First-principles data

With HSE, we obtain for ZnGePAs [#9] a calculated energy band gap of 1.65 eV. With r²SCAN, we obtain for the point defect B_C in Ge3SiC [#12] (1 out of 6) a DOS near EF (about ±0.4 eV) of 0.117 states/eV per atom. Calculations on Ag2SnS2Se [#36] with HSE yield an E_f of -0.33 eV/atom. With r2SCAN+rVV10, we obtain for the point defect Vac_Ni^{0} in CaNi4Al8 [#12] (supercell of 26 atoms) a DOS near EF (about ±0.4 eV) of 0.333 states/eV per atom. Calculations on Ru2PtNiAl4 [R-3m] with MS-B86bl (remark: doubtful: it includes the strain energy of another functional's geometry) yield an E_f of -0.85 eV/atom. With mBEEF, we obtain for the point defect Cu_i^{0} in Ga3Al2P3Sb2 [#8] (vs. pure elements, 30 atoms/cell) (remark: doubtful: it includes the strain energy of another functional's geometry) an energy of formation of 1.85 eV. With r²SCAN, we obtain for the point defect Vac_Cu^{0} (site 1 of 2) in AgCu4F8 [#12] (supercell of 26 atoms) a DOS near EF (about ±0.4 eV) of 0.237 states/eV per atom, a near-EF spin polarization of -62.73 %, a total spin moment per cell of 7 Bohr magnetons and a highest spin moment of any atom of 0.773 Bohr magnetons. With HSE, we obtain for the (100) surface of BeCdSe2 [Pmn21] (9.7 Å film) a calculated energy band gap of 2.98 eV. Calculations on ilmenite-type magnesium metagermanate with r²SCAN yield a mean atomic volume of 9.7 Å^3/atom. In the lab, MgGeO3 (R-3) shows a volume of 9.67 Å³/atom (diffraction). With PBEsol+D3, we obtain for the point defect Vac_O^{0} (next to 3 Cd and 1 Sn) in CdSnO2 [#1] (vs. pure elements, 24 atoms/cell) an energy of formation of 3.59 eV. With DFT-LDA, we obtain for the (100) surface of Ag3Cu [P4/nmm] (7.1 Å film) an electron work function of 4.40 eV. Calculations on Zn substituting for Al (site 2 of 2) in TaCo4Al3 [I4/mmm] (1 in 12) with DFT-LDA (remark: doubtful) yield a near-EF spin polarization of 11.48 % and a total spin moment per cell of 5.963 Bohr magnetons.